Computed values

SCAN+rVV10 predicts that tetragonal MgZnSe2 (I-42d) has a volume of 24 Å³/atom.
HSE gives C40 CrSi2 (P6222) (-3% biaxial strain in the (0001) plane) (remark: without LO-TO splitting) a highest zone-center phonon of 538 cm-1. As measured, unstrained CrSi2 (P6422) has a highest zone-centre phonon of 456 cm⁻¹ (single crystal, 295 K, circularly polarised Raman).
AM05 predicts that tetragonal YScPt (P4/nmm) has a calculated band gap of 0.0 eV.
HSE predicts that PbMgSnS3 (P3m1) (on the lattice of PbCdSnS3) has a calculated smallest direct gap of 0.872 eV.
r²SCAN predicts that orthorhombic BeHgZnS3 (Imm2) (+0.75% (100) biaxial strain) (remark: without LO-TO splitting) has a highest zone-center phonon of 537 cm-1.
GGA-PBEsol gives monoclinic CrWCu8 (P2/m) a formation energy of 0.2 eV/atom.
MS1 gives CsYIn2Br3Cl3 (P1) a volume of 40 Å³/atom.
SevenNet-0 (machine-learned potential) predicts that orthorhombic Pb3HgS3Te (Pmm2) has a formation energy of -0.4 eV/atom.
PET-MAD-S 1.6 (machine-learned potential) predicts that PbHg3Te4 (P-43m) has a longitudinal speed of sound in a polycrystal of 2.405 km/s, a transverse speed of sound in a polycrystal of 0.771 km/s and an elastic Debye temperature of 77.45 K.
MACE-MPA-0 (machine-learned potential) predicts that MgLi2SiTe4 (I-42m) (-1% uniaxial strain along [100]) has an energy relative to the unstrained cell of 0.201 meV/atom and a uniaxial stress, positive in tension of -0.205 GPa.
r²SCAN predicts that Ta3VC2 (Pm) has an electron-phonon coupling constant λ of 0.207 and an electrons' mean free path at 300 K of 12.70 nm.
r²SCAN+SOC predicts that cubic Au3NbTe4 (P-43m) has a calculated smallest direct gap of 1.346 eV.
GGA-PBEsol gives monoclinic Pb3Zn2HgTe6 (C2/m) a volume of 28 Å³/atom.
r²SCAN+SOC gives CaLaRu2Sn2 (P4mm) (+3% biaxial strain in the (001) plane) a calculated band gap of 0.0 eV.
PBE0 predicts that trigonal Mg2Zn2S3Te (P3m1) has a calculated smallest direct gap of 1.799 eV.
r²SCAN gives orthorhombic HgP2 (Pna2_1) a mean electronic relative permittivity of 11.65 and a long-wavelength refractive index (mean over directions) of 3.414.
HSE predicts that tetragonal Ta2CO (P4/mmm) (using the Zr2CO cell parameters) (remark: without LO-TO splitting) has a highest zone-center phonon of 427 cm-1.
r²SCAN predicts that InGa5BAs7 (R3m) (+1.5% uniaxial strain along [0001]) has a lattice constant a of 3.960 Å, a lattice constant c of 69.53 Å, a density of 5.270 g/cm³, a mean distance to the nearest neighbour of 2.396 Å, a shortest distance from Ga to its first shell of neighbours of 2.443 Å and a longest distance from Ga to its first shell of neighbours of 2.472 Å.
GGA-PBEsol gives trigonal WSi2C3 (P3m1) a volume of 11 Å³/atom.
r²SCAN gives La2FeAlO6 (I4/m) (-1.5% biaxial strain in the (001) plane) (remark: not the ground state) a largest spin moment on one atom of 4.024 μB and a mean in-plane stress, positive in tension of -5.233 GPa.
r²SCAN+D3(BJ)-ATM gives Sc2InAl2N5 (C2/m) a hole mass (harmonic mean over directions) of 0.609 m_e.
HSE gives cubic BeO2 (Pa-3) (-1% (001) biaxial strain) a calculated smallest direct gap of 6.898 eV.
r²SCAN predicts that rhombohedral LaAuCo2 (R3m) has a lowest optical phonon at the zone centre (negative if imaginary) of 75.76 cm⁻¹.
r²SCAN+D4 gives rhombohedral Ga4AlBN6 (R3) (at p = 2 GPa) a calculated band gap of 3.3 eV.
GGA-PBEsol predicts that ScPt2Zn3 (P6/mmm) has a volume of 16 Å³/atom.
AM05 gives tetragonal Rb2ZnCl4 (I4/mmm) a calculated smallest direct gap of 3.700 eV.
HSE12s predicts that cubic NiGe (P2_13) (using the NiSi cell parameters) has a calculated band gap of 0.0 eV.
PET-MAD-S 1.6 (machine-learned potential) predicts that tetragonal BeZn4Te5 (I-4m2) has a bulk modulus of 49 GPa.
GGA-PBEsol gives trigonal MgBePH (P3m1) an elastic constant C44 of 42.67 GPa, a Poisson's ratio (Hill average) of 0.233, a longitudinal speed of sound in a polycrystal of 7.680 km/s, a transverse speed of sound in a polycrystal of 4.530 km/s and an elastic Debye temperature of 656.7 K.
r²SCAN gives rhombohedral Cd3Hg2Te5 (R3m) a formation energy of -0.4 eV/atom.
DFT-LDA predicts that tetragonal In5PAs4 (I-4m2) (-1.2% (001) biaxial strain) has an energy relative to the unstrained cell of 1.984 meV/atom and a mean in-plane stress, positive in tension of -1.000 GPa.
DFT-LDA gives Mg3HgS4 (Cmmm) a volume of 18 Å³/atom.